{"compound": "grumiplucite (HgBi₂S₄)", "space_group": "C2/m, No. 12", "method": "DFT-PBEsol", "cell volume per atom [Å3/atom]": 24.8, "experimental value": "volume 25.32 Å³/atom (diffraction)"}
{"compound": "Ca2Al3Ge", "space_group": "P-6m2", "method": "SevenNet-0 (machine-learned potential)", "remark": "doubtful: it relaxed to a cell whose proportions differ from the given one's by over 8%", "cell volume per atom [Å3/atom]": 23.7}
{"compound": "cubic Cs₂CdGeCl₆", "space_group": "Fm-3m, No. 225", "method": "hybrid DFT (HSE06)", "cell volume per atom [Å3/atom]": 29.8}
{"compound": "monoclinic In₂Ga₂PSbAs₂", "space_group": "Pm, No. 6", "method": "PET-OMat-S (machine-learned potential)", "cell volume per atom [Å3/atom]": 27.4}
{"compound": "FeSn2", "space_group": "I4/mcm", "method": "BEEF-vdW", "remark": "not the ground state", "cell volume per atom [Å3/atom]": 19.6, "experimental value": "volume 18.97 Å³/atom (diffraction)"}
{"compound": "LiRh6Si4", "space_group": "P-6m2", "method": "r2SCAN+SOC", "cell volume per atom [Å3/atom]": 14.0}
{"compound": "K2CdSnS4", "space_group": "I-42m", "system": "+1.5% biaxial strain in the (110) plane", "method": "DFT (r2SCAN)", "cell volume per atom [Å3/atom]": 26.2}
{"compound": "kesterite AgCuZnSnSe₄", "method": "DFT (r2SCAN)", "cell volume per atom [Å3/atom]": 24.7}
{"compound": "tetragonal ZrPdAg", "space_group": "P4/nmm, No. 129", "method": "EAM (force field)", "cell volume per atom [Å3/atom]": 18.7}
{"compound": "trigonal AlSiP", "space_group": "P3m1, No. 156", "system": "-1.5% [0001] uniaxial strain", "method": "WC", "cell volume per atom [Å3/atom]": 20.6}
{"compound": "rhombohedral Ge₂BiSbSe₆", "space_group": "R3, No. 146", "method": "DFT (LDA)", "cell volume per atom [Å3/atom]": 25.4}
{"compound": "rhombohedral Rh₂PtNiAl₄", "space_group": "R-3m, No. 166", "method": "DFT (r2SCAN)", "cell volume per atom [Å3/atom]": 13.2}
{"compound": "SnPb5SiC", "space_group": "I-4", "method": "hybrid DFT (HSE06)", "cell volume per atom [Å3/atom]": 30.8}
{"compound": "tetragonal LaCr₂Ge₂C", "space_group": "P4/mmm, No. 123", "method": "DFT-PBEsol", "cell volume per atom [Å3/atom]": 14.8}
{"compound": "delafossite CuAlO2", "space_group": "R-3m", "method": "r2SCAN+rVV10", "cell volume per atom [Å3/atom]": 9.8, "experimental value": "volume 10.04 Å³/atom (diffraction)"}
{"compound": "Ca3Se2Te", "space_group": "P-3m1", "method": "DFT (LDA)", "cell volume per atom [Å3/atom]": 26.2}
{"compound": "tetragonal ZrIr₂Zn", "space_group": "P4/mmm, No. 123", "method": "DFT (r2SCAN)", "cell volume per atom [Å3/atom]": 15.5}
{"compound": "RbRhF6", "space_group": "R-3m", "method": "DFT (r2SCAN)", "cell volume per atom [Å3/atom]": 16.1}
{"compound": "orthorhombic Hf₂RuN₃", "space_group": "Immm, No. 71", "method": "DFT (LDA)", "cell volume per atom [Å3/atom]": 10.6}
{"compound": "tetragonal Ge₃Si₅", "space_group": "I-42m, No. 121", "method": "HISS", "cell volume per atom [Å3/atom]": 20.7}
{"compound": "white tin (tin)", "system": "biaxial ε_∥ = +1.6%, (100) plane", "method": "GFN1-xTB (tight binding)", "remark": "doubtful", "cell volume per atom [Å3/atom]": 21.7, "experimental value": "unstrained Sn (I41/amd): volume 27.06 Å³/atom (298 K, diffraction)"}
{"compound": "triclinic SnB₂ZrS₃O₃", "space_group": "P1, No. 1", "method": "r2SCAN+rVV10", "cell volume per atom [Å3/atom]": 17.3}
{"compound": "scheelite-type lutetium orthovanadate", "system": "under 10 GPa", "method": "HSE12s", "cell volume per atom [Å3/atom]": 10.7, "experimental value": "LuVO4 (I41/amd) at ambient pressure: volume 12.80 Å³/atom (298 K, diffraction)"}
{"compound": "TaWSi2As2", "space_group": "P4mm", "method": "PET-OMAD-S (machine-learned potential)", "cell volume per atom [Å3/atom]": 15.5}